Calculated properties

According to DFT-LDA, the Ge1 Si1 Ti1 (1 1 0) surface [F222] (8.4 Å thick layer) (remark: doubtful: it includes the strain energy of another functional's geometry) has a specific surface energy of 2.21 J/m^2.

According to GGA-PBE, Al3 Co1 Ni2 [Cmmm] has a density of electronic states g(E) within roughly 0.4 eV on either side of the Fermi level of 0.550 states/eV per atom, a spin polarization around the Fermi energy of -2.42 % and a highest spin magnetic moment among all atomic sites of 0.249 Bohr magnetons.

According to GGA-PBEsol, S_Se (next to 3 Nb) in Mo1 Nb1 Se4 [P-6m2] (on 1 of 16 sublattice sites) (remark: doubtful) has a density of electronic states g(E) within roughly 0.4 eV on either side of the Fermi level of 0.387 states/eV per atom.

According to PET-MAD-S 1.6 (machine-learned potential), Mo_Zr^{0} in Mo1 S4 Zr1 [P-6m2] (24-atom supercell, elemental reference states) (remark: doubtful: it includes the strain energy of another functional's geometry) has a defect formation enthalpy ΔHf of 1.74 eV.

According to PET-OMat-S+D3(BJ) (machine-learned potential), V_Ge^{0} in hexagonal GeO2 (27-atom simulation cell, Ge-rich chemical potentials) has a defect formation enthalpy ΔHf of 11.70 eV.

At the r²SCAN level, Te substituting for As (next to 4 Al) in GaAl5N3As3 [P3m1] (1 in 12) shows a density of electronic states g(E) within roughly 0.4 eV on either side of the Fermi level of 0.067 states/eV per atom.

According to GGA-PBEsol, Hf2 O12 Pb4 Sn1 Zr1 [Amm2] has an enthalpy of formation of -2.28 eV atom⁻¹.

According to GGA-PBE, Ge1 Sn1 [R-3m] (remark: doubtful) has a density of electronic states g(E) within roughly 0.2 eV on either side of the Fermi level of 0.030 states/eV per atom.

According to PBE0@PBE, a two-dimensional structure of Sb2 Se2 Te1 [R3m] (2-layer) has a calculated Eg (direct) of 1.112 eV.

At the PW91 level, the L12 PtNi3 (1 1 1) surface (10.6 Å thick layer) (remark: doubtful: it includes the strain energy of another functional's geometry) shows a specific surface energy of 2.08 J/m^2.

According to WC, the C3 Ta2 Zr1 (10-10) surface [P-3m1] (11.1 Å thick layer) (remark: doubtful: it includes the strain energy of another functional's geometry) has a specific surface energy of 3.96 J/m^2.

At the GGA-PBE level, V_Ga^{0} (site 4 of 4) in Al3 As7 Ga4 [Cm] (42-atom supercell, elemental reference states) (remark: doubtful: it includes the strain energy of another functional's geometry) shows a defect formation enthalpy ΔHf of 3.19 eV.

According to r²SCAN, the (0001) facet of quartz (SiO2) [P3221] (5.5 Å thick layer) has a CBM depth below vacuum of 4.38 eV. As measured, SiO2 (phase not stated) has an electron affinity of 0.9 eV.

At the rSCAN level, δ1-MoN shows a V/N of 10.1 Å3/atom. In the lab, MoN (P63mc) shows a volume of 10.01 Å³/atom (diffraction).

At the DFT-LDA level, Cs1 F2 H1 [I4/mcm] shows a V/N of 16.5 Å3/atom.

At the r²SCAN level, the Hf1 O4 Sn1 (0 0 1) surface [P21/c] (10.7 Å thick layer) shows a ⟨dNN⟩ of 2.009 Å, a vertical distance between the film's topmost and bottommost nuclei of 9.546 Å and a smallest interatomic separation of 1.936 Å.